formula, symmetry, method, thermal expansion along c at 300 K by a learned potential [10⁻⁶/K], expt.
LaRhAlSi2, No. 107, "PET-OMat, quasi-harmonic to first order, on a structure that the potential relaxed and DFT didn't", 15.7, -
LaPd4Ge12, No. 204, "a learned potential, quasi-harmonic to first order, on a structure that the potential relaxed and DFT didn't", 9.3, -
Li4Rh7P6, Im-3m, "a learned potential, quasi-harmonic to first order, on a structure that the potential relaxed and DFT didn't", 8.2, -
LiRh2P, No. 225, "a learned potential, quasi-harmonic to first order, on a structure that the potential relaxed and DFT didn't", 11.8, -
Zr3Ta2Ir3S, No. 193, "a learned potential, quasi-harmonic to first order, on a structure that the potential relaxed and DFT didn't", 9.2, -
Dy3Hg2TlSn2, No. 63, "a learned potential, quasi-harmonic to first order, on a structure that the potential relaxed and DFT didn't", 12.0, -
calcite-type ferric borate, -, "a learned potential, quasi-harmonic to first order, on a structure that the potential relaxed and DFT didn't", 11.1, "linear thermal expansion coefficient 8 10⁻⁶/K (powder, 295 to 903 K, high-temperature X-ray diffraction)"
MgIr2Ga, No. 225, "a learned potential, quasi-harmonic to first order, on a structure that the potential relaxed and DFT didn't", 8.7, -
YCuAl, P-62m, "a learned potential, quasi-harmonic to first order, on a structure that the potential relaxed and DFT didn't", 15.3, -
HoCoPd8, No. 83, "a learned potential, quasi-harmonic to first order, on a structure that the potential relaxed and DFT didn't", 14.8, -
Mo2CoGa2B2, No. 65, "a learned potential, quasi-harmonic to first order, on a structure that the potential relaxed and DFT didn't", 10.6, -
Sr4LaRh6P6, No. 229, "a learned potential, quasi-harmonic to first order, on a structure that the potential relaxed and DFT didn't", 10.8, -
Ir3Zn2Ge, P-3m1, "a learned potential, quasi-harmonic to first order, on a structure that the potential relaxed and DFT didn't", 9.6, -
BaRh2Si2, No. 139, "PET-OMAD, quasi-harmonic to first order, on a structure that the potential relaxed and DFT didn't", 16.9, -
Zr5BeBi3, P63/mcm, "a learned potential, quasi-harmonic to first order, on a structure that the potential relaxed and DFT didn't", 10.8, -
VNiP, No. 189, "a learned potential, quasi-harmonic to first order, on a structure that the potential relaxed and DFT didn't", 6.0, -